With PET-OMat-S (machine-learned potential), we obtain for Zr6BSn2 (P-62m) (remark: without LO-TO splitting) a highest zone-center phonon frequency of 462 cm-1.
With MACE-MPA-0 (machine-learned potential), we obtain for CdVO3 (Cmcm) (remark: without LO-TO splitting) a highest zone-center phonon frequency of 865 cm-1.
Calculations on wurtzite GaAs (P63mc) (+1.5% biaxial strain in the (0001) plane, other dimensions held) with RPBE (remark: without LO-TO splitting) yield a highest zone-center phonon frequency of 235 cm-1. Experimentally, GaAs (P63mc) has a highest zone-centre phonon of 267 cm⁻¹ (nanostructure, Raman scattering at room temperature).
Calculations on beta-SbO2 (C2/c) (-1.5% uniaxial strain along [100]) with PET-OMAD-S+D3(BJ) (machine-learned potential) (remark: without LO-TO splitting) yield a highest zone-center phonon frequency of 758 cm-1.
With PW91, we obtain for a two-dimensional (2D) nanosheet of PI3 (remark: without LO-TO splitting) a highest zone-center phonon frequency of 309 cm-1.
With DFT-PBEsol, we obtain for ScAl3C3 (P-6m2) (remark: without LO-TO splitting) a highest zone-center phonon frequency of 715 cm-1.
Calculations on a two-dimensional (2D) nanosheet of Pd5AlI2 (in-plane uniaxial ε = -0.75%, ⊥ shortest lattice translation) with DFT-PBEsol (remark: without LO-TO splitting) yield a highest zone-center phonon frequency of 264 cm-1.
Calculations on MoMg (Pm-3m) with DFT-PBE (remark: doubtful; without LO-TO splitting) yield a highest zone-center phonon frequency of 279 cm-1.
With MACE-MPA-0 (machine-learned potential), we obtain for MgCdNF (P3m1) (pressure: 6 GPa) (remark: without LO-TO splitting) a highest zone-center phonon frequency of 560 cm-1.
With DFT-r2SCAN, we obtain for ordered Sn0.5Si0.5O2 (Cmmm) (+6.75% [001]/[010] shear strain) (remark: without LO-TO splitting) a highest zone-center phonon frequency of 860 cm-1.
Calculations on ordered AlSe0.5S0.5 (P-6m2) (-2.25% (0001) biaxial strain, out-of-plane dimension fixed) with PBE+D3(BJ) (remark: without LO-TO splitting) yield a highest zone-center phonon frequency of 499 cm-1.
With DFT-PBE, we obtain for CaCdO2 (P4/mmm) (remark: doubtful; without LO-TO splitting) a highest zone-center phonon frequency of 560 cm-1.
With DFT-r2SCAN, we obtain for Ba2ZrTiO6 (Fm-3m) (remark: without LO-TO splitting) a highest zone-center phonon frequency of 780 cm-1.
Calculations on GeSi5 (P3m1) (+0.75% biaxial strain in the (0001) plane) with Tersoff (force field) (remark: without LO-TO splitting) yield a highest zone-center phonon frequency of 519 cm-1.
With PET-OMat-S (machine-learned potential), we obtain for nickeline (NiAs) (pressure: 5 GPa) (remark: without LO-TO splitting) a highest zone-center phonon frequency of 295 cm-1.
Calculations on ordered AlAs0.5P0.5 (F-43m) with PET-OMAD-S (machine-learned potential) (remark: without LO-TO splitting) yield a highest zone-center phonon frequency of 410 cm-1.
With PET-OMAD-S (machine-learned potential), we obtain for Sn2Si3CGe4 (R3m) (remark: without LO-TO splitting) a highest zone-center phonon frequency of 540 cm-1.
With PET-MAD-S 1.6 (machine-learned potential), we obtain for ordered Sn0.5Ge0.5O2 (Cmmm) (uniaxial strain ∥ [001]: +1.5%) (remark: without LO-TO splitting) a highest zone-center phonon frequency of 798 cm-1.
Calculations on Ga3AsSb2 (I-4m2) with PET-MAD-S 1.6 (machine-learned potential) (remark: without LO-TO splitting) yield a highest zone-center phonon frequency of 244 cm-1.
Calculations on In3Ga2As2Sb3 (R3m) with PET-OMAD-S (machine-learned potential) (remark: without LO-TO splitting) yield a highest zone-center phonon frequency of 238 cm-1.
With PET-MAD-S 1.6 (machine-learned potential), we obtain for K2ZrWSe6 (P4/mmm) (remark: without LO-TO splitting) a highest zone-center phonon frequency of 244 cm-1.
With PET-OMat-S (machine-learned potential), we obtain for RuCoIr2Si8 (P2/m) (remark: without LO-TO splitting) a highest zone-center phonon frequency of 368 cm-1.
Calculations on rutile ZnF2 (P4_2/mnm) (pressure: 2.5 GPa) with DFT-PBEsol (remark: without LO-TO splitting) yield a highest zone-center phonon frequency of 526 cm-1. As measured, ZnF2 (rutile, P42/mnm) at ambient pressure has a highest zone-centre phonon of 522 cm⁻¹ (B2g Raman).
With DFT (LDA), we obtain for B2NP (P-6m2) (remark: without LO-TO splitting) a highest zone-center phonon frequency of 1373 cm-1.
Calculations on HfGeO4 (Cmmm) with DFT-PBEsol (remark: without LO-TO splitting) yield a highest zone-center phonon frequency of 799 cm-1.
With optB88-vdW, we obtain for WReS2Te2 (P-6m2) (remark: without LO-TO splitting) a highest zone-center phonon frequency of 394 cm-1.
With DFT-PBEsol, we obtain for Ba2LaPO6 (Fm-3m) (remark: without LO-TO splitting) a highest zone-center phonon frequency of 754 cm-1.
Calculations on Cu2Al3 (P-3m1) (+1.6% (0001) biaxial strain, out-of-plane dimension fixed) with DFT-r2SCAN (remark: without LO-TO splitting) yield a highest zone-center phonon frequency of 353 cm-1.
With Tersoff (force field), we obtain for ordered Ge0.125Si0.875 (Pm) (uniaxial strain ∥ [001]: -1.2%) (remark: without LO-TO splitting) a highest zone-center phonon frequency of 536 cm-1.
Calculations on SnSSe (P6_3mc) (biaxially strained by +1.5% in the (0001) plane) with PET-OMat-S+D3(BJ) (machine-learned potential) (remark: without LO-TO splitting) yield a highest zone-center phonon frequency of 312 cm-1.
With optB88-vdW, we obtain for PbFCl-type BiOBr (uniaxial strain ∥ [100]: +1.5%) (remark: without LO-TO splitting) a highest zone-center phonon frequency of 430 cm-1.
With MACE-MPA-0 (machine-learned potential), we obtain for NbMo (Cmmm) (biaxially strained by -3% in the (001) plane) (remark: without LO-TO splitting) a highest zone-center phonon frequency of 228 cm-1.